{"compound": "Zn2MgSe3", "space_group": "I-4m2, no. 119", "system": "Cu-on-Mg substitution (CuMg), 11.1% Cu", "method": "HSE06", "calculated widest gap in the density of states around EF [eV]": 1.790, "net spin magnetisation per cell [μ_B]": 1, "largest local magnetic moment (spin contribution) [μ_B]": 0.407}
{"compound": "AgHgPS4", "space_group": "Pc", "system": "Sb substituting for S (site 1 of 4), 1 in 16", "method": "HSE06", "remark": "doubtful", "calculated widest gap in the density of states around EF [eV]": 1.097, "experiment": "undoped AgHgPS4 (Pc): band gap = 2.63 eV (optical band gap)"}
{"compound": "KNaHgTe2", "space_group": "I-4m2", "method": "HSE06", "calculated widest gap in the density of states around EF [eV]": 0.896, "calculated highest occupied to lowest unoccupied eigenvalue gap [eV]": 0.896}
{"compound": "HfAt4", "space_group": "P-1, no. 2", "system": "neutral vacancy on the At sublattice (VAt) (2-fold site), 30-atom cell", "method": "r²SCAN+D3(BJ)", "calculated widest gap in the density of states around EF [eV]": 1.005, "calculated highest occupied to lowest unoccupied eigenvalue gap [eV]": 0.678}
{"compound": "Sc2GaAl2N5", "space_group": "R-3m", "system": "neutral Al-on-Ga antisite, 40-atom cell", "method": "HSE06", "calculated widest gap in the density of states around EF [eV]": 2.295, "calculated highest occupied to lowest unoccupied eigenvalue gap [eV]": 2.295}
{"compound": "zirconium titanate", "space_group": "I4_1md, no. 109", "system": "neutral vacancy on the O sublattice (VO) (next to 2 Ti and 1 Zr), 36-atom cell", "method": "DD-r²SCANH", "calculated widest gap in the density of states around EF [eV]": 3.174, "calculated highest occupied to lowest unoccupied eigenvalue gap [eV]": 0.651, "net spin magnetisation per cell [μ_B]": 2, "largest local magnetic moment (spin contribution) [μ_B]": 0.611, "experiment": "undoped ZrTiO4 (alloy, Pbcn): band gap = 3.65 eV (diffuse reflectance at room temperature)"}
{"compound": "Nb2SrKO6F", "space_group": "Immm, no. 71", "method": "HISS", "calculated widest gap in the density of states around EF [eV]": 4.195, "calculated highest occupied to lowest unoccupied eigenvalue gap [eV]": 4.195}
{"compound": "Sn3Pb4S7", "space_group": "Imm2, no. 44", "system": "neutral S antisite on the Pb site (SPb) (site 3 of 4), 28-atom cell", "method": "HSE06", "calculated widest gap in the density of states around EF [eV]": 0.387, "calculated highest occupied to lowest unoccupied eigenvalue gap [eV]": 0.000}